DFT results

| formula | space group | case | experimental value | theory | volume per atom [Å³ per atom] |
|---|---|---|---|---|---|
| beta-Y2Si2O7 | C2/m | - | volume 12.91 Å³/atom (100 K, diffraction) | r2SCAN | 13 |
| rock-salt GeS | Fm-3m | - | GeS (Pnma): volume 20.48 Å³/atom (diffraction) | r2SCAN | 20 |
| Sn2Si6C7Ge | P3m1, #156 | (0001)-plane biaxial strain: +0.8% | - | PBE | 13 |
| O3-NaCoO2 | R-3m | at 5 GPa | - | SCAN | 9 |